DFT results

crystal & symmetry & case & method & remark & highest-frequency Γ mode without LO–TO splitting [cm-1] & experiment \\
\hline
Mo3WO12 & P1 & +3% biaxial strain in the (001) plane & r2SCAN & without LO-TO splitting & 1038 & - \\
NbMo5PtAg & Pmm2 & - & PBEsol & without LO-TO splitting & 293 & - \\
CuMgSr & P4/nmm, tetragonal & - & HSE06 & without LO-TO splitting & 234 & - \\
RhPSe & P213 & - & PBEsol & without LO-TO splitting & 391 & - \\
MoSi & Pm-3m, cubic & - & PET-OMat-S (machine-learned potential) & without LO-TO splitting & 270 & - \\
Ca$_{2}$CN$_{2}$Cl$_{2}$ & C2/m, monoclinic & - & PBEsol & without LO-TO splitting & 2061 & - \\
V$_{6}$N & P-31m, trigonal & constrained to the Mn$_{6}$N lattice & PBEsol & without LO-TO splitting & 861 & - \\
Ag$_{2}$Se (silver selenide) & Pnma, orthorhombic & - & r2SCAN & without LO-TO splitting & 171 & - \\
Ru3Ni2Al5 & P2/m & - & MACE-MPA-0 (machine-learned potential) & without LO-TO splitting & 386 & - \\
GaCuMn & P6$_{3}$/mmc, hexagonal & +0.8% equibiaxial strain in (11-20) & r2SCAN & without LO-TO splitting & 268 & - \\
Ag$_{3}$AsSe$_{4}$ & P-43m, cubic & -2.4% equibiaxial strain in (111) & HSE06 & without LO-TO splitting & 271 & - \\
HfOsIrAl & F-43m & - & r2SCAN & without LO-TO splitting & 286 & - \\
Ba2Rh & P63mc & - & PBEsol & without LO-TO splitting & 107 & - \\
Pd$_{5}$Ru & P-62m, hexagonal & +1.5% uniaxial deformation along [11-20] & r2SCAN & without LO-TO splitting & 220 & - \\
Ge$_{2}$NiF$_{6}$ & P-3, trigonal & - & rVV10 & without LO-TO splitting & 439 & - \\
Li$_{2}$HfF$_{6}$ (lithium hexafluorohafnate) & P-31m, trigonal & - & PBEsol & without LO-TO splitting & 591 & - \\
alpha-quartz germanium dioxide & P3$_{1}$21, trigonal & shear strain of +4.5% between the [1-100] and [11-20] directions & r2SCAN & without LO-TO splitting & 946 & unstrained GeO2 (P3121): highest zone-centre phonon 960 cm⁻¹ (Raman) \\
beta-lead dioxide & P4$_{2}$/mnm, tetragonal & - & PBEsol & without LO-TO splitting & 614 & highest zone-centre phonon 653 cm⁻¹ (Raman) \\
LiAsF$_{6}$ (lithium hexafluoroarsenate) & Fm-3m, cubic & constrained to the LiPF$_{6}$ lattice & PET-MAD-S 1.6 (machine-learned potential) & without LO-TO splitting & 737 & unstrained LiAsF6 (R-3): highest zone-centre phonon 712 cm⁻¹ (powder, infrared absorption) \\
NiRuCa$_{2}$Ge$_{2}$ & P-4m2, tetragonal & - & PBEsol & without LO-TO splitting & 269 & - \\
ordered Hg$_{0.5}$Cd$_{0.5}$S$_{0.5}$Se$_{0.5}$ & Pmm2, orthorhombic & - & PET-OMAD-S (machine-learned potential) & without LO-TO splitting & 251 & - \\
cooperite (platinum(II) sulfide) & - & shear strain of +0.75% between the [110] and [001] directions & GFN1-xTB (tight binding) & doubtful: it relaxed to a cell whose proportions differ from the given one's by over 8%; without LO-TO splitting & 370 & - \\
ZnAl$_{2}$GeN$_{4}$ & I-4, tetragonal & - & HSE06 & without LO-TO splitting & 746 & - \\
ordered BCl$_{1.5}$I$_{1.5}$ & P-6, hexagonal & - & optPBE-vdW & without LO-TO splitting & 887 & - \\
BaBe2N2 & I4/mcm & - & PET-OMAD-S (machine-learned potential) & without LO-TO splitting & 1004 & - \\
AlAgZr$_{2}$ & I4/mmm, tetragonal & - & PBEsol & without LO-TO splitting & 299 & - \\
3C-SiC & F-43m & +1.5% biaxial strain in the (110) plane & r2SCAN & without LO-TO splitting & 787 & unstrained SiC (3C (zinc blende), F-43m): highest zone-centre phonon 797.5 cm⁻¹ (292 K, FTIR reflectance) \\
Zn$_{2}$PdBa & R-3m, rhombohedral & +2.4% equibiaxial strain in (0001) & PET-OMAD-S (machine-learned potential) & without LO-TO splitting & 157 & - \\
NiAs-type IrSb & - & +2.4% uniaxial deformation along [1-100] & PBEsol & without LO-TO splitting & 182 & - \\
Sn2Se & P63/mmc & - & MACE-MPA-0 (machine-learned potential) & without LO-TO splitting & 128 & - \\
Au$_{2}$Ca$_{5}$O$_{8}$ & I4/mmm, tetragonal & - & r2SCAN & without LO-TO splitting & 632 & - \\
SnSi7 & Cm & - & r2SCAN & without LO-TO splitting & 506 & - \\